DFT results

formula  symmetry  system  measured  method  cell volume per atom [A^3/atom]
monoclinic MoSe8Sn2V  P2/m  P = 6 GPa  -  rev-vdW-DF2  21
trigonal CdMgO3Zn  P3m1  uniaxially strained by -1.5% along [1-100]  -  PBE+D3(BJ)  11
orthorhombic Al2GaN3  Cmc21  -  -  DFT (PBE)  11
hexagonal Ru3Si2Y  P6/mmm  -1% (0001) biaxial strain  -  PET-OMAD-S (machine-learned potential)  16
trigonal S4Se2Sn3  P-3m1  P-3m1 site ordering, fraction of unlike pairs = 17%  -  DFT (LDA)  23
delta-NbNi3  -  -  volume = 12.32 Å³/atom (diffraction)  vdW-DF-cx  12
MoTe2  P21/m  -0.5% uniaxial strain along [010]  unstrained MoTe2 (P63/mmc): volume = 24.96 Å³/atom (diffraction)  rev-vdW-DF2  26
RuBi2FeO6  C2/m  -  -  DFT (PBEsol)  12
rhombohedral Sc2Y  R-3m  -  -  PET-MAD-S 1.6 (machine-learned potential)  28
monoclinic GeMoSi3Ti  C2  -2.25% (001) biaxial strain  -  DFT (PBEsol)  13
TcO2  P21/c  -  -  MACE-MPA-0 (machine-learned potential)  11
tetragonal Si2Sn  I-4m2  -  -  PET-OMat-S (machine-learned potential)  25